{"formula": "tetragonal AgCu₂SbSe₄", "sg": "I4̄2m", "case": "Va_Cu (q = 0), Cu-rich", "xc": "DFT-r2SCAN", "defect formation enthalpy ΔHf [eV]": 0.47}
{"formula": "orthorhombic Zr₄CN", "sg": "Imma", "case": "(110) surface", "xc": "DFT-r2SCAN", "r2SCAN molecular adsorption energy of H₂O [eV]": -0.84}
{"formula": "NaCl-type thorium mononitride", "xc": "DFT-PBEsol", "atomic volume [A^3/atom]": 16.8, "lab value": "volume 17.07 Å³/atom (diffraction)"}
{"formula": "beta-nickel monoaluminide", "xc": "DFT-PBEsol", "heat of formation [eV per atom]": -0.67, "lab value": "formation enthalpy -120 kJ/mol, or -0.61 eV/atom (B2)"}
{"formula": "MgPt5As", "sg": "P4/mmm", "xc": "DFT-r2SCAN", "net magnetization [μB per atom]": 0.00}
{"formula": "tetragonal CaTi₄Rh₅", "sg": "P4/mmm", "xc": "the RPA on formation and cohesion (on r²SCAN's orbitals)", "remark": "from hcp Ti", "ACFDT-RPA formation energy [eV per atom]": -0.67}
{"formula": "monoclinic Mg₁₆Sn₁₆BiP₃₁", "sg": "C2", "xc": "r²SCANh", "heat of formation [eV per atom]": -0.41}
{"formula": "FeB-type LaCu", "xc": "DFT-r2SCAN", "r.m.s. velocity on the Fermi surface [10⁵ m/s]": 3.21, "plasma frequency along the a axis [eV]": 2.85, "intraband plasma frequency for b-axis polarisation [eV]": 2.14, "ωp (E ∥ c) [eV]": 2.34}
{"formula": "NaSr4B3N6", "sg": "Im-3m", "xc": "DFT-r2SCAN", "heat of formation [eV per atom]": -1.27}
{"formula": "BaSb2Se4", "sg": "P21/c", "xc": "DFT-r2SCAN", "atomic volume [A^3/atom]": 30.6, "lab value": "volume 29.31 Å³/atom (diffraction)"}
{"formula": "rhombohedral calcium tin oxide", "sg": "R3̄", "xc": "DFT-r2SCAN", "remark": "no self-trapped carrier was found", "energy gain on self-trapping of an excess electron [eV]": 0.00}
{"formula": "monoclinic Tb₂Ir₂Ge", "sg": "C2/c", "case": "(001) surface", "xc": "DFT-r2SCAN", "surface energy per unit area [J/m^2]": 1.44}